Computed values

Hf2Zr3O10 (R-3m), at 2 GPa / MACE-MPA-0 (machine-learned potential) / atomic volume: 11.1 A^3/atom
GeLi8O6 (No. 185), ε_[1-100] = -0.5%, uniaxial / PET-OMat-S (machine-learned potential) / atomic volume: 9.5 A^3/atom [experiment: unstrained GeLi8O6 (P63cm): volume = 9.37 Å³/atom (diffraction)]
Cu5Ni2 (No. 166), biaxial ε∥ = +1.2%, (0001) plane / DFT (LDA) / atomic volume: 10.8 A^3/atom
CoPtSi4 (No. 166), at p = 16 GPa / DFT-PBEsol / atomic volume: 13.1 A^3/atom
rock-salt NTa / DFT-r2SCAN / atomic volume: 10.7 A^3/atom [experiment: NTa (P6/mmm): volume = 11.31 Å³/atom (diffraction)]
CrFe3Na4O8 (No. 2) / PBE+U / atomic volume: 10.9 A^3/atom
ZrTiS2Se2 (Pm) / PBE+D3(BJ) / atomic volume: 21.1 A^3/atom
Al2W (No. 65) / AM05 / atomic volume: 14.9 A^3/atom
NiPt (No. 166), at p = 1.5 GPa / optB88-vdW / atomic volume: 13.5 A^3/atom
zinc-blende AlAs, biaxial ε∥ = -3%, (110) plane / DFT-PBEsol / atomic volume: 22.0 A^3/atom [experiment: unstrained AlAs (F-43m): volume = 22.67 Å³/atom (diffraction)]
NiSi2 (I4/mmm) / GFN1-xTB (tight binding) (remark: doubtful: it relaxed to a cell whose proportions differ from the given one's by over 8%) / atomic volume: 15.3 A^3/atom [experiment: NiSi2 (Fm-3m): volume = 13.17 Å³/atom (diffraction)]
TaNbN2 (P-6m2) / DFT-PBE / atomic volume: 11.0 A^3/atom
GeSi12Sn (No. 160), biaxial ε∥ = +0.75%, (0001) plane / GFN1-xTB (tight binding) / atomic volume: 23.0 A^3/atom
millerite (NiS) (R3m), -2% biaxial strain in the (0001) plane / DFT-PBEsol / atomic volume: 12.9 A^3/atom [experiment: unstrained NiS (R3m): volume = 14.02 Å³/atom (diffraction)]
Au2FeNi (No. 123) / MACE-MPA-0 (machine-learned potential) (remark: not the ground state) / atomic volume: 14.9 A^3/atom
CdHgSTe (No. 156), ε_[11-20] = +1.5%, uniaxial / DFT (LDA) / atomic volume: 28.2 A^3/atom